Benchmark for Pr2Mn3Cu9P7 (P-6)

### Volume
| source | value | notes |
|---|---|---|
| r2SCAN meta-GGA | 14.62 Å³/atom | calculated |
| lab | 14.78 Å³/atom | 173 K, diffraction |